Calculated properties

Q: What does vdW-DF-cx give for HfTa2TiSi4 in R3m?
A: The calculated bandgap energy is 0.0 eV.

Q: What does DFT (PBEsol) give for Sc3Al2InN6 in P1, no. 1 (Cm order)?
A: The calculated bandgap energy is 1.1 eV.

In the lab, PtBi2 (P31m) shows a band gap of 0 eV (trigonal layered, metallic, no gap).
Q: What does DFT (PBE) give for γ-platinum dibismuthide?
A: The calculated bandgap energy is 0.0 eV.

Task: estimate the DFT (r2SCAN) result for a two-dimensional crystal of Mo3S4Se2 (+0.5% biaxial strain in its plane).
Answer: calculated bandgap energy 1.5 eV